{"formula": "Cu6SnGe", "sg": "Pmm2", "xc": "r2SCAN meta-GGA", "remark": "doubtful: it includes the strain energy of another functional's geometry", "formation energy [eV per atom]": 0.03}
{"formula": "cubic perovskite rubidium zinc fluoride", "case": "strained +0.75% in shear between [110] and [001]", "lab value": "unstrained RbZnF3 (Pm-3m): refractive index 1.508 (powder, at 589 nm, grain immersion)", "xc": "DFT (PBEsol)", "lowest optical phonon at the zone centre (negative if imaginary) [cm⁻¹]": 115.2, "mean electronic relative permittivity": 2.545, "long-wavelength refractive index (mean over directions)": 1.595}
{"formula": "MnSiN2", "sg": "Pna21", "case": "+1% biaxial strain in the (010) plane", "xc": "r2SCAN meta-GGA", "hole mass (harmonic mean over directions) [m_e]": 1.378, "largest spin moment on one atom [μB]": 4.274, "energy relative to the unstrained cell [meV/atom]": 2.159, "mean in-plane stress, positive in tension [GPa]": 3.400}
{"formula": "Cu2 O4 Sn1 Zn1", "sg": "P4mm", "case": "pressurized to 6 GPa", "xc": "r²SCAN+D3(BJ)", "remark": "doubtful: the cell's symmetry or starting geometry may have kept it from a lower structure", "lattice constant a [Å]": 3.893, "lattice constant c [Å]": 6.456, "density [g/cm³]": 6.368, "mean distance to the nearest neighbour [Å]": 1.984, "shortest distance from Cu to its first shell of neighbours [Å]": 1.950, "longest distance from Cu to its first shell of neighbours [Å]": 1.970}
{"formula": "Co1 Ge1 Mg1 O4", "sg": "Imma", "case": "biaxially strained by +1% in the (010) plane", "xc": "DFT (PBEsol)", "volume [Å³ per atom]": 10.4}
{"formula": "Mg1 Sr1 Te2", "sg": "P4/mmm", "xc": "AM05", "bulk modulus [GPa]": 38}
{"formula": "Ge2 Hf1 Zr1", "sg": "Cmmm", "case": "pressurized to 5 GPa", "xc": "MACE-MPA-0 (machine-learned potential)", "volume [Å³ per atom]": 18.3}
{"formula": "Cd2 Ge1 O6 Sn1", "sg": "R3", "case": "keeping the Cu2SnGeO6 lattice", "xc": "PET-OMat-S (machine-learned potential)", "remark": "without LO-TO splitting", "highest zone-center phonon [cm⁻¹]": 817}
{"formula": "Ag3Cl2Br", "sg": "I4/mmm", "xc": "GFN1-xTB (tight binding)", "elastic Debye temperature [K]": 127.3}
{"formula": "Cd2 Mg3 O8 Zn3", "sg": "P3m1", "case": "+3% axial strain along [1-100] at fixed cross-section", "xc": "PBE+D3", "hole mass (harmonic mean over directions) [m_e]": 0.799}
{"formula": "Ca2 Sb2 Te5", "sg": "P-3m1", "xc": "rev-vdW-DF2", "remark": "doubtful: it includes the strain energy of another functional's geometry", "formation energy [eV per atom]": -0.79}
{"formula": "wurtzite SiGe", "sg": "P63mc", "xc": "DFT-LDA", "theoretical smallest direct gap [eV]": 0.588}
{"formula": "ZrNb5N6", "sg": "Cmmm", "xc": "DFT (PBE)", "formation energy [eV per atom]": -1.12}
{"formula": "C2 Hf1 W1", "sg": "P3m1", "xc": "WC", "remark": "doubtful: it includes the strain energy of another functional's geometry", "formation energy [eV per atom]": -0.03}
{"formula": "Y2TaAsO8", "sg": "Cm", "xc": "r2SCAN meta-GGA", "remark": "doubtful", "hole mass (harmonic mean over directions) [m_e]": 3.159}
{"formula": "Hf1 N2 W1", "sg": "P-6", "case": "biaxially strained by +2.4% in the (0001) plane", "xc": "DFT (PBE)", "strain normal to the (0001) plane [%]": -1.115}
{"formula": "Bi1 Fe2 O6 Ti1", "sg": "R3", "xc": "PET-OMat-S (machine-learned potential)", "elastic constant C44 [GPa]": 23.42}
{"formula": "Sn3Se2Te", "sg": "Immm", "xc": "PET-OMAD-S (machine-learned potential)", "formation energy [eV per atom]": -0.38}
{"formula": "rocksalt magnesium sulfide", "sg": "Fm-3m", "lab value": "volume 17.61 Å³/atom (diffraction)", "xc": "optB88-vdW", "volume [Å³ per atom]": 17.7}
{"formula": "IrCo", "sg": "R-3m", "xc": "DFT (PBEsol)", "lattice constant a [Å]": 2.633, "lattice constant c [Å]": 12.46, "density [g/cm³]": 16.73, "mean distance to the nearest neighbour [Å]": 2.573, "shortest distance from Ir to its first shell of neighbours [Å]": 2.573, "longest distance from Ir to its first shell of neighbours [Å]": 2.633}
{"formula": "iridium monosilicide", "sg": "Pm-3m", "lab value": "IrSi (Pnma): volume 13.99 Å³/atom (diffraction)", "xc": "DFT-LDA", "volume [Å³ per atom]": 13.0}
{"formula": "S8 Se2 Sn4 Zr1", "sg": "P3m1", "xc": "PBE+D3(BJ)", "hole mass (harmonic mean over directions) [m_e]": 0.578}
{"formula": "Ta2W3Nb", "sg": "Cmm2", "xc": "RPBE", "density of states within about 0.2 eV of the Fermi level [states/eV per atom]": 0.736}
{"formula": "Sc3SbSeTe5", "sg": "Cm", "xc": "DFT (PBEsol)", "hole mass (harmonic mean over directions) [m_e]": 0.347}
{"formula": "O6 Pb1 Sr1 Ti2", "sg": "Pmm2", "case": "+3.6% axial strain along [010] at fixed cross-section", "xc": "DFT (PBE)", "remark": "doubtful", "electron effective mass [electron masses]": 1.00}
{"formula": "anti-CdI2-type tantalum hemicarbide", "case": "biaxially strained by +1% in the (0001) plane", "xc": "LAK", "density of states within about 0.2 eV of the Fermi level [states/eV per atom]": 0.214, "mean Fermi velocity [10⁵ m/s]": 5.467}
{"formula": "quartz (silica)", "sg": "P3221", "case": "biaxially strained by +1.2% in the (0001) plane", "lab value": "unstrained SiO2 (P3221): highest zone-centre phonon 1157 cm⁻¹ (1.5 K, infrared reflectivity fit)", "xc": "DFT (PBE)", "remark": "without LO-TO splitting", "highest zone-center phonon [cm⁻¹]": 1140}
{"formula": "Na3F2Cl", "sg": "C2/c", "xc": "PET-MAD-S 1.6 (machine-learned potential)", "transverse speed of sound in a polycrystal [km/s]": 2.370, "elastic Debye temperature [K]": 313.2}
{"formula": "C3 Si5", "sg": "Pm", "xc": "r2SCAN meta-GGA", "shortest distance from Si to its first shell of neighbours [Å]": 1.845, "longest distance from Si to its first shell of neighbours [Å]": 2.043}
{"formula": "Ge5SiN8", "sg": "R-3m", "xc": "DFT (PBE)", "electron effective mass [electron masses]": 0.39}
{"formula": "mercury(II) chloride", "sg": "R-3m", "lab value": "HgCl2 (Pnma): band gap 4.4 eV", "xc": "rev-vdW-DF2", "theoretical smallest direct gap [eV]": 2.017}
{"formula": "TlHClF", "sg": "Ima2", "xc": "DFT (PBEsol)", "volume [Å³ per atom]": 20.3}